Formula	Symmetry	Case	Method	Result	experiment
B19 VPt	-	+2.4% strain applied along the [100] axis	r2SCAN meta-GGA	lattice parameter along the a axis 4.487 Å; b lattice parameter 2.674 Å; cell parameter along the c axis 4.739 Å; mass per unit volume 14.37 g/cm³; mean distance to the closest neighbouring atom 2.674 Å; minimum first-shell coordination distance d$_{min}$ of Pt 2.674 Å	VPt (Pmma): a = 4.413, b = 2.693, c = 4.767 Å (X-ray powder diffraction, on the paper's own axes)
Co$_{2}$Pt	Cmcm	magnetic configuration: parallel	r2SCAN meta-GGA	net spin moment 1.42 μB/atom	-